Formula  Symmetry  System  Method  Result  experiment
AgZn2GaSe4  I-42m  -  r2SCAN  bulk modulus 62 GPa  -
TiMo3N4  Pm-3m, cubic  -  r2SCAN  bulk modulus 280 GPa  -
nickel monoxide (NiO)  Fm-3m, cubic  -  r2SCAN+U  shear modulus 107.8 GPa; Young's modulus 277 GPa  shear modulus = 90.8 GPa (at 298 K, from the elastic constants), Young's modulus = 231.9 GPa (single crystal, 298 K)
PtAg8  I4/mmm, tetragonal  -  r2SCAN  density 11.51 g/cm³; energy above competing phases 9 meV/atom; cohesive energy 3.20 eV/atom; states at Fermi level 0.25 per eV per atom  -
ordered ZnSe0.75S0.25  P-43m, cubic  -  HSE06  calculated least direct gap 2.51 eV; calculated band gap with spin-orbit coupling 2.39 eV; density 4.93 g/cm³; energy above competing phases 8 meV/atom  -
scheelite-type barium tungsten oxide  -  -  AFQMC on the volume (with the RPA's size correction)  volume by AFQMC 16.54 Å³ per atom; correction by AFQMC to the volume -1.7 %  -
alpha-RbN3  I4/mcm  -  a fit to the RPA's screening (on r2SCAN's bands)  inverse range of the screening 1.33 Å⁻¹  -
BaLa3MgAlO8  Amm2, orthorhombic  -  HSE06  net magnetic moment 0.00 μB/atom  -
Hg3BeTe4  P-43m, cubic  -  HSE06  bulk modulus in HSE06 45 GPa; shear modulus in HSE06 20 GPa; Young's modulus in HSE06 52 GPa  -
Ti4GeN3  P6_3/mmc, hexagonal  (10-10) surface  r2SCAN  surface energy 1.76 J/m2  -
Ba2SrZn2P4  C2/m, monoclinic  -  an optimally tuned hybrid with spin-orbit coupling  calculated band gap 0.58 eV  -
Ti6PdIn  Pm-3, cubic  (221) surface  r2SCAN  work function 3.60 eV  -
MnAl3  P4_2/mnm, tetragonal  -  r2SCAN  net magnetic moment 0.00 μB/atom  -
Cr2Mn3Ga  P4/mmm, tetragonal  -  OFR2  density 8.40 g/cm³; states at Fermi level 0.52 per eV per atom  -
CdGaSbS  R3m  -  r2SCAN  formation energy -0.50 eV/atom  -
Zr3SiO8  I-42m, tetragonal  -  r2SCAN  formation energy -3.54 eV/atom  -